Calculated properties

Formula; Space group; Case; Functional; Result; expt.
Ga4Al2PAs5; P3m1; -; DFT-PBEsol; "lattice constant a 3.970 Å; lattice constant c 19.64 Å; density 4.576 g/cm³; mean distance to the nearest neighbour 2.427 Å"; -
HfPtTe4; P2/m; -; PBE+D3(BJ); "lattice constant a 6.086 Å; lattice constant b 3.995 Å; lattice constant c 6.661 Å; density 9.067 g/cm³; mean distance to the nearest neighbour 2.769 Å; β of the conventional cell 91.30 °"; -
MnS; Cmc2_1; -0.5% [001] uniaxial strain; DFT-PBEsol; "lattice constant a 3.821 Å; lattice constant b 6.436 Å; lattice constant c 6.289 Å; density 3.736 g/cm³; mean distance to the nearest neighbour 2.315 Å; shortest distance from Mn to its first shell of neighbours 2.315 Å"; unstrained MnS (cubic, Fm-3m): density 3.99 g/cm³ (theoretical density)
CaMnP2O7; P-1; -; PBE+U; "lattice constant a 6.615 Å; lattice constant b 6.671 Å; lattice constant c 6.828 Å"; a = 6.562, b = 6.604, c = 6.61 Å (X-ray diffraction, on the paper's own axes)
SnO2; C2; -2% isotropic strain within the (001) plane; DFT-PBEsol; "lattice constant a 8.523 Å; lattice constant b 13.85 Å; lattice constant c 5.830 Å; density 3.160 g/cm³; mean distance to the nearest neighbour 1.948 Å; shortest distance from O to its first shell of neighbours 1.939 Å"; unstrained SnO2 (P42/mnm): density 6.99 g/cm³
rock-salt GeSe; -; 4.5 GPa; DFT-PBEsol; "lattice constant a 5.448 Å; density 6.227 g/cm³; mean distance to the nearest neighbour 2.724 Å; shortest distance from Se to its first shell of neighbours 2.724 Å; longest distance from Se to its first shell of neighbours 2.724 Å; change in volume -5.623 %"; "GeSe (Pnma) at ambient pressure: density 5.6 g/cm³; GeSe (high-temperature cubic B1, Fm-3m) at ambient pressure: a = 5.73 Å"
klockmannite CuSe; P6_3/mmc; -; DFT-PBEsol; "lattice constant a 3.965 Å; lattice constant c 17.17 Å; density 6.073 g/cm³; mean distance to the nearest neighbour 2.350 Å"; "a = 3.94, c = 17.25 Å (klockmannite, approximately B18 type, subcell; superstructure a'=12a), density 5.99 g/cm³ (klockmannite (α))"
spinel MgRh2O4; -; -; DFT-PBEsol; "lattice constant a 8.563 Å; density 6.224 g/cm³; mean distance to the nearest neighbour 2.023 Å"; a = 8.527 Å (spinel)
Ge6SSe2Te3; C2; -1% isotropic strain within the (001) plane; DFT-PBE; "lattice constant a 7.018 Å; lattice constant b 12.82 Å; lattice constant c 7.139 Å; density 5.559 g/cm³; mean distance to the nearest neighbour 2.671 Å; shortest distance from Ge to its first shell of neighbours 2.480 Å"; -
KPdIn; F-43m; 3 GPa; DFT-PBE; "lattice constant a 6.836 Å; density 5.414 g/cm³; mean distance to the nearest neighbour 2.960 Å; shortest distance from In to its first shell of neighbours 2.960 Å; longest distance from In to its first shell of neighbours 2.960 Å; change in volume -8.117 %"; -
Cu2ZnSnSTe3; P1; -2.4% [001] uniaxial strain; DFT-PBEsol; "lattice constant a 5.937 Å; lattice constant b 5.941 Å; lattice constant c 7.008 Å; density 5.937 g/cm³; mean distance to the nearest neighbour 2.405 Å; shortest distance from Cu to its first shell of neighbours 2.248 Å"; -
C15 ScAl2; Fd-3m; -; DFT-PBEsol; "lattice constant a 7.527 Å; density 3.081 g/cm³; mean distance to the nearest neighbour 2.814 Å"; a = 7.58 Å (powder XRD), density 3.017 g/cm³ (X-ray density)
Cd3B2Sn3C2; P-6m2; -; DFT-PBE; "lattice constant a 3.870 Å; lattice constant c 14.15 Å; density 6.684 g/cm³; mean distance to the nearest neighbour 2.340 Å; shortest distance from C to its first shell of neighbours 2.235 Å; longest distance from C to its first shell of neighbours 2.518 Å"; -
Ru2IrNi; P2/m; -; DFT-PBEsol; "lattice constant a 4.517 Å; lattice constant b 2.654 Å; lattice constant c 4.563 Å; density 14.55 g/cm³; mean distance to the nearest neighbour 2.619 Å; β of the conventional cell 109.1 °"; -
Mo4Mn2C; Fd-3m; -; DFT-PBE; lattice constant a 11.36 Å; -
In3O4Br; P4/mmm; -; DFT-PBEsol; "lattice constant a 3.840 Å; lattice constant c 8.529 Å; density 6.450 g/cm³; mean distance to the nearest neighbour 2.286 Å; shortest distance from Br to its first shell of neighbours 3.460 Å; longest distance from Br to its first shell of neighbours 4.264 Å"; -